[hybrid DFT (HSE06)] ScCuBaS3 in Cmcm: calculated band gap = 1.77 eV [experimental value: optical gap 2.06 eV (at an unstated temperature, by diffuse reflectance, on a powder)]
[hybrid DFT (HSE06)] K2Mg2O3 in P21/c: calculated band gap = 4.63 eV
[DD-RSH-CAM with spin-orbit coupling] La2Si3O9 in P6_3/m: calculated band gap = 8.25 eV
[hybrid DFT (HSE06)] TlAs3O8 in C2/c: calculated band gap = 5.09 eV
[hybrid DFT (HSE06)] ZrRa4O6 in R-3c: calculated band gap = 3.83 eV
[hybrid DFT (HSE06)] ordered Ta0.5Nb0.5O2 in I4_1/a: calculated band gap = 1.33 eV
[hybrid DFT (HSE06)] SnAl2O4 in Ama2: calculated band gap = 4.68 eV
[hybrid DFT (HSE06)] t-NbLaO4: calculated band gap = 5.88 eV [experimental value: NbLaO4 (monoclinic fergusonite, C2/c): band gap 4.35 eV (powder, UV-vis diffuse reflectance)]